the Pd-Ni compound PdNi3 (Cmmm, #65) (+0.5% uniaxial strain along [001]) was studied in MEAM (force field), where its E(ε) − E(0) equals 0.193 meV per atom and its uniaxial stress (tension positive) equals 1.008 GPa. the barium titanium tin oxide Ba2TiSnO6 (Fm-3m, #225) (+2.4% biaxial strain in the (001) plane) was studied in rigid-ion Morse (force field) (remark: without LO-TO splitting), where its maximum zone-center phonon frequency (no LO-TO splitting) equals 777 cm-1. Na6AsPS4Se4 (P1, #1) (+0.5% biaxial strain in the (001) plane) was studied in PBE+D3(BJ), where its calculated smallest direct gap equals 1.024 eV. the zirconium indium nitride Zr2InN2 (I4/mmm, #139) (at 2 GPa) was studied in PET-OMat-S (machine-learned potential) (remark: without LO-TO splitting), where its maximum zone-center phonon frequency (no LO-TO splitting) equals 603 cm-1. rock-salt RbBr (Fm-3m, #225) was studied in DFT (PBEsol), where its electron effective mass m* equals 0.36 m_0. Zr2AlC MAX phase (-3% biaxial strain in the (0001) plane, other dimensions held) was studied in DFT (PBEsol), where its electronic DOS in a window of about ±0.2 eV centered on the Fermi energy equals 0.408 states/eV per atom, its E(ε) − E(0) equals 34.86 meV per atom and its average in-plane stress (tensile positive) equals -11.45 GPa. the iron cobalt aluminum arsenide FeCoAl2As2 (R-3m, #166) was studied in DFT (PBE), where its volume equals 15.0 Å3/atom. Cd5S2SeTe2 (I-4m2, #119) (+2.4% uniaxial strain along [001]) was studied in Stillinger-Weber (force field), where its volume equals 29.1 Å3/atom. CaHgF2I2 (R-3m, #166) was studied in DFT (PBE), where its ρ_calc equals 4.002 g/cm3, its mean NN distance equals 2.352 Å, its a-axis lattice constant equals 5.991 Å, its lattice parameter c equals 21.32 Å and its average distance from the Hg site to its 2 nearest neighbors equals 2.623 Å. MoP (P63/mmc) (+3% biaxial strain in the (0001) plane, other dimensions held) was studied in DFT (PBEsol) (remark: without LO-TO splitting), where its maximum zone-center phonon frequency (no LO-TO splitting) equals 425 cm-1. As measured, unstrained MoP (P-6m2) has a highest zone-centre phonon of 409 cm⁻¹ (single crystal, Raman at room temperature). the Co-Ag-Ga compound Co3Ag3Ga2 (Pmmm, #47) was studied in MACE-MPA-0 (machine-learned potential), where its volume equals 14.7 Å3/atom. Within DFT (PBE), the niobium iridium germanide NbIrGe (Pnma, #62) (+0.75% biaxial strain in the (001) plane) is found to have a distance from Ge to its farthest first-shell neighbor of 2.842 Å and an out-of-plane strain normal to (001) of -0.595 %. TaNbCN (P3m1, #156) (at 7.5 GPa) was studied in DFT (PBEsol), where its volume equals 10.4 Å3/atom. the hafnium platinum sulfide HfPtS4 (P2/m, #10) (+1.5% biaxial strain in the (100) plane, other dimensions held) was studied in PBE+D3(BJ), where its E(ε) − E(0) equals 4.035 meV per atom and its average in-plane stress (tensile positive) equals 2.324 GPa. AlBN2 (P3m1, #156) (-2.4% biaxial strain in the (0001) plane) was studied in DFT (PBEsol), where its lowest zone-center optical phonon frequency (negative if imaginary) equals 298.4 cm-1 and its mean high-frequency relative permittivity equals 4.963. Within MACE-MPA-0 (machine-learned potential), face-centered cubic Er (+0.8% uniaxial strain along [001]) is found to have an E(ε) − E(0) of 0.273 meV per atom and a uniaxial stress (tension positive) of 0.353 GPa.